First-principles data

DFT-r2SCAN run on cubic CuIn intermetallic (Pm-3m) (remark: doubtful) finished: mean magnitude of the group velocity on the Fermi surface = 11.26 10⁵ m/s
DFT (LDA) run on TaAsCl (P-6m2) (remark: without LO-TO splitting) finished: highest Γ-point phonon frequency = 304 cm-1
DFT-PBEsol run on GaAlO3 (R3m), +2% biaxial strain in the (0001) plane finished: unit-cell edge length a = 3.149 Å, length of lattice vector c = 34.84 Å, density ρ = 4.819 g cm⁻³, average nearest-neighbor distance ⟨dNN⟩ = 1.918 Å, shortest O–X distance (X in the first shell) = 1.818 Å, longest O–neighbour distance in the first coordination sphere = 2.071 Å
DFT-PBE run on HfTa2Mo2C5 (C2/m), +3% shear strain between [100] and [010] finished: average nearest-neighbor distance ⟨dNN⟩ = 2.173 Å, shortest Mo–X distance (X in the first shell) = 2.153 Å, longest Mo–neighbour distance in the first coordination sphere = 2.344 Å
SCAN run on Sb2S3, sheet, +0.5% biaxial strain in its plane finished: ionization energy = 6.1 eV
HSE06@PBE run on trigonal MgZn2Te3 (magnesium zinc telluride) (P3m1), biaxial ε∥ = -1.6%, (11-20) plane finished: calculated band gap = 2.1 eV
revPBE run on VS2 (vanadium sulfide), atomically thin sheet finished: net spin moment = 0.3 μB per atom
DFT-r2SCAN run on zinc-blende FeN (F-43m) finished: cell volume per atom = 9 Å^3/atom [expt.: volume = 9.99 Å³/atom (diffraction)]